compound, space group, system, theory, remark, top zone-centre optical mode [1/cm], measured
ZnSiAs2, "R3m, rhombohedral", -, r2SCAN, without LO-TO splitting, 441, -
NaTl2TaO4, "Cm, monoclinic", -, PBEsol, without LO-TO splitting, 825, -
Gd3AlC, "Pm-3m, cubic", (001) plane strained biaxially by -2.4%, r2SCAN, without LO-TO splitting, 312, -
TiIr3, "Pm-3m, cubic", in the TiNi3 lattice, PBEsol, without LO-TO splitting, 368, -
ZnRh2Pt, I4/mmm, -, PBEsol, without LO-TO splitting, 235, -
Bi2PbSnO6, "R-3, rhombohedral", -, PBEsol, without LO-TO splitting, 584, -
WMoIrRu, "Pmmm, orthorhombic", -, PBEsol, without LO-TO splitting, 208, -
Ge3Pb3C2, "R3m, rhombohedral", -, PBEsol, without LO-TO splitting, 722, -
VZnAl2, I-4m2, -, HSE06, without LO-TO splitting, 368, -
SrCaPt2Cd, "Imm2, orthorhombic", -, r2SCAN, without LO-TO splitting, 179, -
ordered HfSe1.5Te0.5, "Cm, monoclinic", at p = 8 GPa, rVV10, without LO-TO splitting, 222, -
HfV2N, "P4/nmm, tetragonal", in the HfTa2N lattice, PET-OMat-S (machine-learned potential), without LO-TO splitting, 416, -
YTaGe, "P4/nmm, tetragonal", -, r2SCAN, without LO-TO splitting, 208, -
SrHfPdAs2, I-4m2, -, HSE06, without LO-TO splitting, 214, -
Ta3Cr, "P4/mmm, tetragonal", -, LDA, without LO-TO splitting, 269, -
ordered CaSe0.5Te0.5, "P-6m2, hexagonal", -, r2SCAN, without LO-TO splitting, 219, -
Al2SeSTe, "Cc, monoclinic", -, HSE06, without LO-TO splitting, 462, -
BaGaAlSe4, P4/nbm, -, PBEsol, without LO-TO splitting, 390, -
CaMgSi2Al, "I-4m2, tetragonal", -, PBEsol, without LO-TO splitting, 371, -
KAlSeTe, "I212121, orthorhombic", "+3.6% strain along the [010] axis, no transverse cell relaxation", r2SCAN, without LO-TO splitting, 370, -
V6Mo, "R-3, rhombohedral", (0001) plane strained biaxially by +1.5%, MACE-MPA-0 (machine-learned potential), without LO-TO splitting, 244, -
MgCd2Se3, Cmc21, -, r2SCAN, without LO-TO splitting, 280, -
ordered Cs0.5RbNa1.5P, "R-3m, rhombohedral", -, MACE-MPA-0 (machine-learned potential), without LO-TO splitting, 312, -
ScGa4N5, I4/m, -, GFN1-xTB (tight binding), without LO-TO splitting, 431, -
AlN, "R3m, rhombohedral", -, PBEsol, without LO-TO splitting, 844, "AlN (F-43m): highest zone-centre phonon 646 cm⁻¹ (film, infrared spectroscopic ellipsometry)"
ordered Rb0.5K0.5LiSe, "P4mm, tetragonal", -, MACE-MPA-0 (machine-learned potential), without LO-TO splitting, 358, -
In3Te4, R-3m, +1.5% uniaxial strain along [1-100], rVV10, without LO-TO splitting, 136, -
TaNi2Si2, "I4/mmm, tetragonal", -, HSE06, without LO-TO splitting, 566, -
Ba3BeN2O, "P4/mmm, tetragonal", -, PBEsol, without LO-TO splitting, 1179, -
Zr2CSb, "P63/mmc, hexagonal", -, MACE-MPA-0 (machine-learned potential), without LO-TO splitting, 447, -
In4BiSb3, "P-43m, cubic", uniaxial strain ε = +1.6% along [001], PBEsol, without LO-TO splitting, 166, -
CaCuZn2, "R3m, rhombohedral", -, PBEsol, without LO-TO splitting, 226, -